First-principles data

Compound, Symmetry, System, Functional, Remark, Calculated bandgap energy [eV], experimental value
Sn4CuPt3Ba2, P-4m2, -, HSEsol, -, 0.00, -
FeCuSb2O6, R3, -, WC, "doubtful: the cells may be in different spin or electronic states, so their differences needn't come from the stated change", 0.00, -
In2Ba3As2P2, Cm, under biaxial strain of -0.75% in the (001) plane, GW (G0W0 from r2SCAN), -, 0.67, -
SbCl5, P63/mmc, at p = 0.5 GPa, PBEsol+D3(BJ), -, 1.53, -
chalcopyrite-type SnZnP2, -, under biaxial strain of -2% in the (001) plane, PBEsol+D3(BJ), -, 0.94, "unstrained SnZnP2 (I-42d): band gap = 1.67 eV (295 K, band-to-band photoluminescence)"
CuAgIr4, Amm2, -, vdW-DF-C09, -, 0.00, -
MnSn4, Fmmm, -, WC, -, 0.00, -
YLuO4, Cm, -, hybrid DFT (HSE06), -, 5.90, -
Mo2W2S5Te3, P3m1, -0.8% strain applied along the [11-20] axis, GLLB-SC, doubtful: the gap is so narrow that the bands may be crossed or inverted, 0.14, -
SnCd4STe4, R-3m, lattice fixed to that of Pb4SnSTe4, DFT (r2SCAN), -, 0.00, -
HfPbRb2Se4, P-1, P2/m site ordering, B3PW91, -, 1.64, -
cubic double perovskite NbYBa2O6, -, +1% strain applied along the [111] axis, HSE06@PBE, -, 4.87, "unstrained NbYBa2O6 (Fm-3m): band gap = 3.8 eV (powder, diffuse reflectance)"
Ta4WCrZr2C8, P-1, -, DFT (PBEsol), -, 0.00, -
In2MgSe4, I422, at p = 4 GPa, hybrid DFT (HSE06), -, 0.63, -
RuAl2, Fm-3m, -, hybrid DFT (HSE06), -, 0.00, "RuAl2 (Fddd): band gap = 0.3 eV (polycrystal, 95% dense, Arrhenius fit of resistivity above 500 K)"
C26H17F2NO4, P-1, at p = 2 GPa, HISS, -, 3.91, -
V2CO, P63/mmc, strained +1.2% in shear between [0001] and [1-100], DFT (PBEsol), -, 0.00, -
MoO3, Cmcm, -1% strain applied along the [100] axis, hybrid DFT (HSE06), -, 1.10, "unstrained MoO3 (Pnma): band gap = 2.8 eV (powder, diffuse reflectance)"
Si5Ge6C, Pm, at p = 1.5 GPa, rMS-RPBEl, -, 0.00, -
Ga2Zn2MgSr, P-3m1, lattice fixed to that of SrMgAg2Ga2, OFR2, -, 0.00, -
AlCu3, P63/mmc, "(10-10)-plane biaxial strain: -2.25%, cell clamped out of plane", DFT (PBEsol), -, 0.00, -
Mo2HfSe8, P-3m1, -, rev-vdW-DF2, -, 0.19, -
Ir6CrZr, P4/mmm, lattice fixed to that of TaCrIr6, DFT (r2SCAN), -, 0.00, -
ordered NaSe0.5S0.5, P63mc, under biaxial strain of -1.6% in the (10-10) plane, DFT-LDA, -, 0.63, -